Calculated properties

The (102) surface of Zn2AuAlTe4 in I-42m was studied in r²SCAN, where its surface energy γ equals 0.3 J m-2.
ordered Cs1.5K1.5Ba2TaO6 in C2/m, monoclinic (wavelength: 589) was studied in HSE06 with independent particles, at long wavelengths, where its HSE06 independent-particle refractive index in the long-wavelength limit equals 1.86 and its HSE06 independent-particle birefringence in the long-wavelength limit equals 0.036.
A (010)-oriented surface of Mo4AgB4Sb in C2221, orthorhombic was studied in RPBE, where its RPBE-calculated hydrogen adsorption energy ΔE_H* equals 0.52 eV.
Within HSE, Sr2ZrGeO6 in R-3 is found to have a calculated energy gap of 6.1 eV.
Within r²SCAN, Hf4MoC5 in I4/m is found to have a ΔHf of -0.8 eV per atom.
LiNiCuIn in Pmmm, orthorhombic was studied in r²SCAN, where its crystallographic density Dx equals 7.43 g/cm^3, its E_coh per atom equals 3.22 eV per atom and its Fermi-level density of states equals 0.446 per eV per atom.
Within r²SCAN, Ta4Pd in Fmmm is found to have an atomic volume of 17 Å^3/atom.
Within HSE, Mg15OsBr6Cl26 in C2/m, monoclinic is found to have a calculated smallest direct band-gap energy Eg,dir of 3.75 eV and a calculated Eg^SOC of 3.46 eV.
K3PtO4 in P2/c, monoclinic was studied in r²SCAN, where its atomic volume equals 15 Å^3/atom.
dehydrated dioptase (copper(II) metasilicate) was studied in r2SCAN+U+rVV10, where its bulk modulus B equals 89 GPa.
Within r²SCAN, CsCl-type TbMg is found to have an atomic volume of 27 Å^3/atom. Experimentally, it has a volume of 26.96 Å³/atom (diffraction).
Ba2PtScO3 in P4/nmm was studied in r²SCAN, where its atomic volume equals 19 Å^3/atom.
K9Hg5TlTe5 in I-4, tetragonal was studied in r2SCAN+rVV10, where its shear modulus μ equals 11 GPa and its Young's modulus (Y) equals 27 GPa.
A (101)-oriented surface of Sr2NiBi in Pnma, orthorhombic was studied in GGA-PBEsol, where its workfunction equals 3.1 eV.
Within r²SCAN, TaFeAl in Cmcm, orthorhombic is found to have a √⟨v_F²⟩ of 1.57 10⁵ m/s, a plasma energy along the a direction of 1.51 eV, a b-axis plasma energy ħω_p of 1.83 eV and an ωp,c of 1.56 eV.
Cs3LiCu2MgTe4 in C2/m, monoclinic was studied in r2SCAN+rVV10, where its net spin moment equals 0.0 Bohr magnetons per atom.